triclinic CaCo4Sn2Sb10 (P1, no. 1) (temperature: 300) was studied in r²SCAN+rVV10, where its phonon thermal conductivity along the c axis at 300 K from r2SCAN Boltzmann transport calculations equals 3.92 W m⁻¹ K⁻¹.
Within isotropic Eliashberg theory in r²SCAN, trigonal RaThAuHgPb2 (P3m1, no. 156) is found to have a superconducting critical temperature Tc (isotropic Migdal–Eliashberg, r2SCAN) of 0.0 K.
orthorhombic HfTiO (Cmmm, no. 65) was studied in r2SCAN meta-GGA, where its E_hull (compound itself excluded from the hull) equals 144 meV/atom and its N(EF) equals 0.54 per eV per atom.
The (01-15) facet of rhombohedral Sc2MgIr2Sb2 (R-3m, no. 166) was studied in r2SCAN meta-GGA, where its E_vac − EF equals 4.10 eV.
Within Boltzmann equation in the hybrid HSE06, orthorhombic calcium orthostannate (Pmc21, no. 26) is found to have a fractional contribution of the wave-like channel to κph at T = 300 K (BTE, HSE06 force constants) of 14.00 %, an anisotropy factor κ_lat(max)/κ_lat(min) at T = 300 K from the BTE with the HSE06 hybrid functional of 3.07, a LTC in the most thermally resistive direction at 300 K from the phonon Boltzmann equation at the HSE06 level of 2.36 W m⁻¹ K⁻¹, a mean relative phonon linewidth at 300 K (HSE06) of 2.8 % and an average lattice thermal conductivity at 300 K (HSE06) of 4.26 W m⁻¹ K⁻¹.
ZnTeO4 (Cmmm) (temperature: 300) was studied in Boltzmann equation in PET-MAD, on a structure that the potential relaxed and DFT didn't, where its average lattice thermal conductivity at 300 K from the Boltzmann transport equation with a machine-learned potential equals 16.09 W m⁻¹ K⁻¹, its lattice contribution to the thermal conductivity at 300 K, maximum over all directions (Boltzmann transport, machine-learnt potential) equals 26.46 W m⁻¹ K⁻¹, its Boltzmann-transport lattice thermal conductivity κl along the poorest-conducting direction at 300 K from a machine-learned force field equals 5.26 W m⁻¹ K⁻¹, its MLIP-based Boltzmann-transport lattice thermal conductivity anisotropy (highest/lowest direction) at 300 K equals 5.03, its MLIP-BTE average κ_lat at 300 K with no isotope scattering equals 16.51 W m⁻¹ K⁻¹ and its MLIP-BTE average phonon linewidth normalized by frequency at 300 K equals 1.88 %.
Pd3SnO8 (P21/c) (temperature: 900, bands: hse06, carriers: electrons, doping: 19) was studied in strained cells' levels (r²SCAN, without spin-orbit coupling), where its CBM deformation potential E_def equals 5.0 eV.
monoclinic Ca2Bi2TiTa2O12 (Pc, no. 7) was studied in HSE06 hybrid DFT, where its calculated smallest direct gap equals 3.81 eV and its calculated Eg^SOC equals 3.83 eV.
Within r2SCAN meta-GGA, the (21-30) surface of Sr3BP3 (P63/m) (remark: may be polar) is found to have a surface energy per unit area of 0.53 J m⁻².
Within r2SCAN meta-GGA, the (100) facet of cubic Zn2Ge3O8 (P4332, no. 212) is found to have a surface energy per unit area of 1.16 J m⁻².
Within r2SCAN meta-GGA, monoclinic Li2BaW2O8 (P21/c, no. 14) is found to have a ΔEf of -2.59 eV per atom.
Nb7HTe2 (Imm2) (spin-orbit: if heavy) was studied in Eliashberg theory (on r²SCAN's linear response, with PBEsol's spin-orbit correction), where its isotropic Eliashberg Tc (r2SCAN, SOC-corrected where applicable) equals 2.9 K, its anisotropic Eliashberg Tc with the r2SCAN functional (incl. SOC correction, if any) equals 3.1 K, its λep equals 0.65, its r2SCAN logarithmically averaged phonon energy ħω_log, with the spin-orbit coupling correction if any equals 13.5 meV, its r2SCAN electronic specific heat coefficient γ, including any spin-orbit correction equals 24.32 mJ/(mol K²) and its r2SCAN London penetration depth λL in the clean limit, including any SOC correction equals 78 nm.
Within r²SCAN+U, YVO4 (I41/amd) is found to have a bulk elastic modulus of 140 GPa. When it is measured, the bulk modulus is 130 GPa (powder, high-pressure X-ray diffraction in nitrogen).
Within r2SCAN meta-GGA, orthorhombic TaPt2 (Immm, no. 71) is found to have a ΔEf of -0.80 eV per atom.
trigonal BeZrN2 (P3m1, no. 156) was studied in HSE06 hybrid DFT, where its calculated bandgap energy equals 2.96 eV.
Within Eliashberg theory (on r²SCAN's linear response, with PBEsol's spin-orbit correction), tetragonal Ta9W (P4/m, no. 83) (spin-orbit: if heavy) is found to have a clean-limit coherence length (r2SCAN, with any SOC correction) of 59 nm, a superconducting gap variation across the Fermi surface (r2SCAN, SOC-corrected where applicable) of 29 % and a r2SCAN λ⟨ω²⟩ with spin-orbit correction where applied of 177 meV².